DFT results

tetragonal TiCoNiAl₅ (space group I4mm) by DFT-HSE06 => average volume per atom 14 Å3/atom
monoclinic LaWN₂ (space group C2/m) by DFT-r2SCAN => average volume per atom 14 Å3/atom
monoclinic Y₅Fe₂ (space group C2/c) by DFT-PBEsol => average volume per atom 24 Å3/atom
orthorhombic InPd₄Bi₃ (space group Imm2) by DFT-PBEsol => average volume per atom 21 Å3/atom
orthorhombic BaAg₂GeSe₂S₂ (space group Fmm2) by DFT-r2SCAN => average volume per atom 25 Å3/atom
monoclinic In₃GaBNP₄ (space group Cm) by PET-MAD-S 1.6 (machine-learned potential) => average volume per atom 19 Å3/atom
tetragonal PdCu₂Zn₃ (space group P4/mmm) by DFT-PBEsol => average volume per atom 13 Å3/atom
YAuAgAl (space group F-43m) by DFT-PBEsol => average volume per atom 19 Å3/atom
orthorhombic LiS (lithium disulfide) (space group Fmmm) by optB88-vdW => average volume per atom 22 Å3/atom
hexagonal RuB (ruthenium monoboride) (space group P6₃/mmc) by DFT-PBEsol => average volume per atom 10 Å3/atom
tetragonal LaPtAuGa₂ (space group P4/nmm) by DFT-r2SCAN => average volume per atom 20 Å3/atom
rhombohedral B₄PAsSb₂ (space group R3m) by PET-OMAD-S (machine-learned potential) => average volume per atom 15 Å3/atom
rhombohedral Hf₂WTiC₄ (space group R3m) by PET-OMat-S (machine-learned potential) => average volume per atom 11 Å3/atom
tetragonal Mn₄Ni₅PdCu₂ (space group I4mm) by DFT-PBEsol => average volume per atom 12 Å3/atom
cubic Fe₅Rh₃ (space group Im3̄m) by PET-OMat-S (machine-learned potential) => average volume per atom 13 Å3/atom
orthorhombic NiPt₃Ge₂ (space group Pmc2₁) by DFT-PBEsol => average volume per atom 15 Å3/atom
orthorhombic Sr₃SeTe₂ (space group Immm) by DFT-PBEsol => average volume per atom 34 Å3/atom
monoclinic ordered Mg₀.₅Zn₁.₅Rh (space group P2₁/m) by DFT-PBEsol => average volume per atom 14 Å3/atom
orthorhombic Sr₂PdAuIn₄ (space group Amm2) by DFT-r2SCAN => average volume per atom 25 Å3/atom
hexagonal YbZnSn (space group P6₃mc) by MACE-MPA-0 (machine-learned potential) => average volume per atom 23 Å3/atom; vs experiment: volume 23.32 Å³/atom (diffraction)
tetragonal Ag₃Cu₂ (space group P4/nmm) by DFT-PBEsol => average volume per atom 15 Å3/atom
tetragonal Ba₃Ti₂O₇ (space group I4/mmm) by DFT-PBEsol => average volume per atom 14 Å3/atom
tetragonal Y₄Ni₆TlInGe₈ (space group I4̄2m) by r2SCAN+rVV10 => average volume per atom 17 Å3/atom
trigonal ordered Al₀.₅Ga₀.₅N (space group P3m1) by PET-OMAD-S+D3(BJ) (machine-learned potential) => average volume per atom 11 Å3/atom